With DFT-r2SCAN, we obtain for orthorhombic CaNiC₂ (space group Amm2) a density of states within about 0.2 eV of the Fermi level of 0.110 states/eV per atom, a shear modulus (Hill average) of 79.74 GPa, a Young's modulus (Hill average) of 195.8 GPa, a Poisson's ratio (Hill average) of 0.228, a longitudinal speed of sound in a polycrystal of 7.449 km/s and a transverse speed of sound in a polycrystal of 4.424 km/s. Calculations on tetragonal Zn₂TeSe (space group P-4m2) with r2SCAN+D3(BJ)-ATM yield an energy of mixing from ZnTe and ZnSe in the F-43m structure of 24.93 meV/atom. Calculations on monoclinic Cs₂TiCl₄Br₂ (space group C2/m) with vdW-DF2 (remark: without LO-TO splitting) yield a highest zone-center phonon frequency of 291 cm-1. With SevenNet-l3i5 (machine-learned potential), we obtain for hexagonal La₃Al₄Ge₂ (space group P-62m) (remark: without LO-TO splitting) a highest zone-center phonon frequency of 245 cm-1. Calculations on BaIrRhP2 (space group I-4m2) with DFT-r2SCAN yield a resistivity from phonons at 300 K (in the basal plane) of 33.10 μΩ cm, a resistivity from phonons at 300 K (along c) of 41.26 μΩ cm, an electron-phonon coupling constant λ of 0.542 and an electrons' mean free path at 300 K of 4.669 nm. Calculations on Rb2TeO4 (space group I4/mmm) with SevenNet-l3i5 (machine-learned potential) yield a bulk modulus of 38 GPa. Calculations on trigonal In₂Al₄P₃As₃ (space group P3m1) (biaxial ε∥ = -1%, (0001) plane) with DFT-HSE06 yield a strain normal to the (0001) plane of 0.534 %. Calculations on KLi2AsS4 (space group I-42m) with DFT-PBEsol yield a formation energy of -0.88 eV/atom. With PET-OMAD-S (machine-learned potential), we obtain for Ni2CuAl (space group P4/mmm) (remark: without LO-TO splitting) a highest zone-center phonon frequency of 329 cm-1. With DD-RSH-CAM, we obtain for rhombohedral LaScO₃ (lanthanum scandate) (space group R-3) a theoretical smallest direct gap of 6.979 eV. In experiments on LaScO3 (Pnma), the band gap is 6.0 eV (onset of optical conductivity). With HISS, we obtain for 1T-platinum(IV) sulfide (space group P-3m1) (biaxial ε∥ = +3%, (10-10) plane) a theoretical band gap of 1.72 eV. In experiments on unstrained PtS2 (P-3m1), the band gap is 0.95 eV (layer-type structure). Calculations on SnGeAs2 (space group I-42d) (on the lattice of ZnGeAs2) with DFT-r2SCAN yield a theoretical band gap of 0.00 eV. Calculations on tetragonal Cs₂K₂OI₂ (space group I4/mmm) with DFT-r2SCAN yield a formation energy of -1.61 eV/atom. With r2SCAN+SOC, we obtain for Cr6AlSi (space group P4/mmm) (remark: doubtful) a theoretical band gap of 0.00 eV. With MN12-L, we obtain for orthorhombic Al₂NP (space group Pmc2₁) (biaxial ε∥ = -2%, (010) plane) a theoretical band gap of 1.21 eV. With vdW-DF-cx, we obtain for alpha-SnS (space group Pnma) (-2.4% biaxial strain in the (010) plane) (remark: doubtful: it relaxed to a cell whose proportions differ from the given one's by over 8%) a volume of 22.8 Å³/atom. As measured, unstrained SnS (Pnma) has a volume of 24.31 Å³/atom (diffraction). Calculations on monoclinic Ca₃MoO₆ (space group C2/m) with MACE-MPA-0 (machine-learned potential) yield a bulk modulus of 107 GPa. With DFT-HSE06, we obtain for monoclinic Sc₂BN₃ (space group C2/m) (remark: without LO-TO splitting) a highest zone-center phonon frequency of 1077 cm-1. Calculations on orthorhombic CsRbSbF₅ (space group Amm2) (biaxial ε∥ = +0.8%, (100) plane) with DFT-HSE06 yield a theoretical smallest direct gap of 6.169 eV. Calculations on Ta2Pt2In (space group I4/mmm) with PET-OMAD-S (machine-learned potential) (remark: without LO-TO splitting) yield a highest zone-center phonon frequency of 174 cm-1. Calculations on tetragonal Li₂TlAsS₄ (space group I-42m) with DFT-PBEsol yield an elastic constant C33 of 33.49 GPa, an elastic constant C44 of 11.74 GPa, a Poisson's ratio (Hill average) of 0.300, a longitudinal speed of sound in a polycrystal of 3.512 km/s, a transverse speed of sound in a polycrystal of 1.877 km/s and an elastic Debye temperature of 223.9 K. With DFT (LDA), we obtain for InBPSb (space group R3m) a volume of 20.2 Å³/atom. With vdW-DF3-opt2, we obtain for rhombohedral Zr₂B (space group R3m) a volume of 16.7 Å³/atom. Calculations on tetragonal Y₃In₂Al (space group P4/mmm) with AM05 yield a density of states within about 0.2 eV of the Fermi level of 0.543 states/eV per atom. Calculations on LuTi2TaO8 (space group I-4m2) with r2SCAN+D3(BJ)-ATM yield a theoretical band gap of 3.20 eV. Calculations on tetragonal AuTaF₆ (space group P4₂/mcm) with DFT-r2SCAN yield a mean electron effective mass of 0.71 m_e. With DFT-PBEsol, we obtain for BaSb (space group P-62m) (remark: without LO-TO splitting) a highest zone-center phonon frequency of 167 cm-1. With AM05, we obtain for trigonal Sr₃NbSn₂O₉ (space group P-3m1) a formation energy of -2.42 eV/atom. With AM05, we obtain for SiGe (space group P21) (-3% uniaxial strain along [100]) (remark: doubtful) a mean electronic relative permittivity of 26.96 and a long-wavelength refractive index (mean over directions) of 5.192. With DFT-HSE06, we obtain for Ta4GeSn3 (space group Cm) (remark: without LO-TO splitting) a highest zone-center phonon frequency of 230 cm-1. With MACE-MPA-0 (machine-learned potential), we obtain for tetragonal Ba₂GaO₃Cl (space group P4/nmm) an elastic constant C44 of 33.80 GPa, a Poisson's ratio (Hill average) of 0.263, a longitudinal speed of sound in a polycrystal of 4.486 km/s, a transverse speed of sound in a polycrystal of 2.543 km/s and an elastic Debye temperature of 318.0 K. Calculations on orthorhombic ReMoS₄ (space group Amm2) with TASK yield a density of states within about 0.2 eV of the Fermi level of 0.509 states/eV per atom.